Computed values

LDA gives Ge3Si2 in R3m (-2.4% biaxial strain in the (0001) plane) (remark: doubtful: the gap is so narrow that the bands may be inverted) a direction-averaged hole mass m_h (harmonic mean) of 0.098 mₑ.
LDA predicts that TiSn3S8 in R-3m (remark: doubtful: it includes the strain energy of another functional's geometry) has an E_form of -0.75 eV per atom.
rigid-ion Morse (force field) gives cubic barium titanium oxide in Pm-3m ((110)-plane biaxial strain: -1.5%) a V/N of 12.6 Å^3/atom. When unstrained BaTiO3 (Pm-3m) is measured, the volume is 13.14 Å³/atom (298 K, diffraction).
HSE06@PBE predicts that Ba3HfSn2O9 in P4/mmm (+1% [110] uniaxial strain) has a computed E_g (direct) of 3.454 eV.
PBE predicts that half-Heusler TaFeSb in F-43m (+3% uniaxial strain along [110], other dimensions held) has a frequency of the lowest Γ-point optical mode (negative values denote imaginary frequencies) of 158.8 cm⁻¹, a one-third of the trace of the high-frequency dielectric tensor of 21.98 and an orientationally averaged refractive index in the long-wavelength limit of 4.688.
PBE predicts that Hf3SnO8 in Pmm2 (+2% uniaxial strain along [100]) has a V/N of 11.5 Å^3/atom.
LDA predicts that Zr2NbO6 in P-3m1 has a density of states within about 0.2 eV of the Fermi energy of 0.662 states/eV per atom.
PET-MAD-S 1.6 (machine-learned potential) gives ordered Ga0.5Al0.5P in P3m1 a V/N of 20.4 Å^3/atom.
PBE gives CoCdO2 in R-3m (on the lattice of CoNiO2) a magnetic moment per atom of 0.74 μB/atom.
WC predicts that PbBi in P-6m2 (remark: doubtful: it includes the strain energy of another functional's geometry) has an E_form of 0.04 eV per atom.
SevenNet-l3i5 (machine-learned potential) predicts that PbSrSb4O12 in P-31m has an E_form of -1.68 eV per atom.
GW (G0W0@LDA) predicts that zinc-blende InP in F-43m has a computed E_gap of 1.24 eV. When it is measured, the band gap is 1.35 eV (sphalerite, at Γ).
PBE predicts that Sn3P4 in P6_3/m has a V/N of 30.2 Å^3/atom.
RPBE predicts that WVO4 in P2/m has a density of states within about 0.4 eV of the Fermi energy of 0.451 states/eV per atom and a maximum atom-resolved spin moment of 1.660 Bohr magnetons.
MACE-MPA-0 (machine-learned potential) gives NaLiTaNbO6 in R3 a V/N of 12.5 Å^3/atom.
PBE predicts that Li2PdAl in F-43m has a V/N of 14.3 Å^3/atom. Experiment gives Li2PdAl (F-43m) a volume of 13.72 Å³/atom (diffraction).
GFN1-xTB (tight binding) predicts that Ge2SiC in P3m1 has a density of states within about 0.2 eV of the Fermi energy of 0.453 states/eV per atom and a Fermi velocity averaged over the Fermi surface of 5.226 10⁵ m/s.
PET-OMAD-S (machine-learned potential) predicts that ScNi6AsP3 in P-6m2 (+2.4% uniaxial strain along [0001]) has a V/N of 12.2 Å^3/atom.
HSE03 gives BaGa2ZrO6 in P4/mmm a computed E_g (direct) of 3.277 eV.
PBEsol gives AuCdSn2 in P-3m1 (+3% biaxial strain in the (10-10) plane, other dimensions held) (remark: doubtful) a strain energy per atom of 16.79 meV atom⁻¹.
PBEsol gives HfGa in P-6m2 a density of states within about 0.2 eV of the Fermi energy of 1.068 states/eV per atom and a Fermi velocity averaged over the Fermi surface of 3.946 10⁵ m/s.
PBEsol predicts that NiAs-type PtSn in P63/mmc (-3% uniaxial strain along [11-20]) has a frequency of the lowest Γ-point optical mode (negative values denote imaginary frequencies) of 76.15 cm⁻¹.
PBE+D3(BJ) gives ScBiSe2Te in R3m a V/N of 27.4 Å^3/atom.
rSCAN predicts that Hf2ZrTiO8 in Pmm2 (remark: doubtful: it includes the strain energy of another functional's geometry) has an E_form of -3.68 eV per atom.